As measured, InCuO2 (R-3m) has a volume of 13.60 Å³/atom (diffraction). At the PET-OMat-S (machine-learned potential) level, delafossite InCuO2 (R-3m) shows a mean atomic volume of 14.2 Å^3/atom.